| Formula | Space group | System | Method | Remark | Result | expt. |
|---|---|---|---|---|---|---|
| YbMg2SbBi | P3m1, No. 156 | K_Yb center, doped with 16.7% potassium | PBE | - | unit cell dimension a 4.736 Å; c-axis length 7.679 Å; average nearest-neighbor distance at the 6-coordinate dopant site 3.413 Å; relative change in volume per atom 1.683 % | - |
| Ga3InSe2S2 | P3m1, No. 156 | Te_S center (next to 3 Ga), 1-in-8 replacement | PBE+D3(BJ) | - | unit cell dimension a 3.777 Å; c-axis length 16.17 Å; average nearest-neighbor distance at the 3-coordinate dopant site 2.640 Å; relative change in volume per atom 2.780 % | - |
| AlIn2Sb3 | I-4m2, No. 119 | Cd_Al center, 1-in-5 replacement | PBE | - | unit cell dimension a 4.605 Å; c-axis length 19.51 Å; average nearest-neighbor distance at the 4-coordinate dopant site 2.847 Å; relative change in volume per atom 0.318 % | - |
| AlGaPSb | R3m, No. 160 | - | PBE | - | unit cell dimension a 4.133 Å; c-axis length 20.39 Å; density 4.121 g/cm³; mean distance to the closest neighbouring atom 2.467 Å; shortest interatomic distance d_min 2.393 Å | - |
| Pd3SrO4 | Pm-3n, No. 223 | N_O center, 1-in-16 replacement | r2SCAN | - | unit cell dimension a 5.852 Å; average nearest-neighbor distance at the 3-coordinate dopant site 1.988 Å; relative change in volume per atom -0.011 % | - |
| HfO2 | - | (001)-oriented slab, approximately 8 Å thick | PBEsol | - | unit cell dimension a 6.824 Å; b 6.824 Å; mean distance to the closest neighbouring atom 1.999 Å; height difference Δz between the highest and lowest atoms 6.412 Å | - |
| TiTaNbC3 | Imm2 | - | PBEsol | - | unit cell dimension a 3.112 Å; b 4.395 Å; c-axis length 9.328 Å | - |
| TaTiC2 | R-3m, No. 166 | P_C center, 1-in-14 replacement | PBEsol | - | unit cell dimension a 3.128 Å; c-axis length 15.27 Å; average nearest-neighbor distance at the 6-coordinate dopant site 2.358 Å; relative change in volume per atom 3.268 % | - |
| NbKCl6 | P2_1, No. 4 | Zr_Nb center, 1-in-4 replacement | PBE+D3(BJ) | - | unit cell dimension a 6.858 Å; b 9.929 Å; c-axis length 6.858 Å; average nearest-neighbor distance at the 6-coordinate dopant site 2.467 Å; relative change in volume per atom 0.603 % | - |
| NiPtFe2 | Cmmm, No. 65 | Co_Ni center, doped with 25% cobalt | PBE | - | unit cell dimension a 5.222 Å; b 7.371 Å; c-axis length 2.652 Å; average nearest-neighbor distance at the 12-coordinate dopant site 2.616 Å; relative change in volume per atom -0.037 % | - |
| SnCuAg2 | P2_1/m, No. 11 | Pb_Ag center (11-fold site), with 6.25% lead and -1.2% equibiaxial strain parallel to (001) in the ordered crystal's frame | PBE | - | unit cell dimension a 4.907 Å; b 4.604 Å; c-axis length 6.521 Å; average nearest-neighbor distance at the 11-coordinate dopant site 3.101 Å; relative change in volume per atom 3.297 % | - |
| SiAl2 | I4/mmm, No. 139 | - | PBE | doubtful: the k-mesh, or the interpolation on it, may be too coarse | unit cell dimension a 2.848 Å; c-axis length 11.56 Å | - |
| Hf2SrBaO6 | Cmmm, No. 65 | Fe_Hf center, doped with 25% iron | r2SCAN | - | unit cell dimension a 8.137 Å; b 8.216 Å; c-axis length 4.084 Å; average nearest-neighbor distance at the 6-coordinate dopant site 1.985 Å; relative change in volume per atom -3.989 % | - |
| ZnCd3Se4 | P-43m, No. 215 | Sb_Se center, 1-in-16 replacement | PBEsol | - | unit cell dimension a 5.997 Å; average nearest-neighbor distance at the 4-coordinate dopant site 2.684 Å; relative change in volume per atom 1.165 % | - |
| PtRu3 | Pm-3m, No. 221 | - | PBEsol | - | unit cell dimension a 3.798 Å; density 15.10 g/cm³; mean distance to the closest neighbouring atom 2.686 Å; shortest interatomic distance d_min 2.686 Å | - |
| vulcanite CuTe | - | - | r²SCAN+D3(BJ) | - | unit cell dimension a 3.236 Å; b 3.961 Å; c-axis length 7.013 Å | a = 3.1, b = 4.02, c = 6.86 Å (diffraction, on the paper's own axes) |
| stishovite (SiO2) | - | N_O center, 1-in-16 replacement | r2SCAN | - | unit cell dimension a 4.196 Å; c-axis length 2.680 Å; average nearest-neighbor distance at the 3-coordinate dopant site 1.808 Å; relative change in volume per atom 0.916 % | - |
| Ga2SeS | R3m | - | PBE+D3(BJ) | - | unit cell dimension a 3.694 Å; c-axis length 23.40 Å | - |
| ZrSc2CaO6 | P2_1/c, No. 14 | - | PBEsol | - | unit cell dimension a 8.887 Å; b 5.141 Å; c-axis length 5.507 Å; density 4.189 g/cm³; mean distance to the closest neighbouring atom 2.056 Å; β (conventional cell) 91.69 degrees | - |
| GeSi6 | P1, No. 1 | Sn_Ge center (site 1 of 2), 1-in-4 replacement | PBEsol | - | unit cell dimension a 3.895 Å; b 6.733 Å; c-axis length 11.66 Å; average nearest-neighbor distance at the 4-coordinate dopant site 2.541 Å; relative change in volume per atom 1.574 % | - |
| Ir3Ti3GeSi2 | P3, No. 143 | - | PBEsol | - | unit cell dimension a 6.329 Å; c-axis length 3.758 Å | - |
| Zn2SeTe | P3m1, No. 156 | - | PBE | - | unit cell dimension a 4.202 Å; c-axis length 20.68 Å | - |
| ZnMg2Si2GeP6 | Cm, No. 8 | - | PBEsol | - | unit cell dimension a 6.668 Å; b 11.56 Å; c-axis length 6.465 Å; β (conventional cell) 90.15 degrees | - |
| Li3TlTe3 | Pm-3m | Cd substituting for Tl, 1 in 4 | r2SCAN | - | unit cell dimension a 5.968 Å; average nearest-neighbor distance at the 6-coordinate dopant site 2.933 Å; relative change in volume per atom -1.491 % | - |